Computed values

## AuGa2 (space group Fm-3m)
GGA-PBE results
atomic volume: 20.4 Å³/atom
experiment: volume = 18.57 Å³/atom (diffraction)

## Nb3TiO8 (space group #215)
MACE-MPA-0 (machine-learned potential) results
atomic volume: 10.8 Å³/atom

## Li16Nb2N8O (space group #148), under biaxial strain of -1.6% in the (0001) plane
PET-OMat-S (machine-learned potential) results
atomic volume: 9.6 Å³/atom

## 1T-HfS2 (space group P-3m1), +1.5% biaxial strain in the (0001) plane
PBE+D3(BJ) results
atomic volume: 22.0 Å³/atom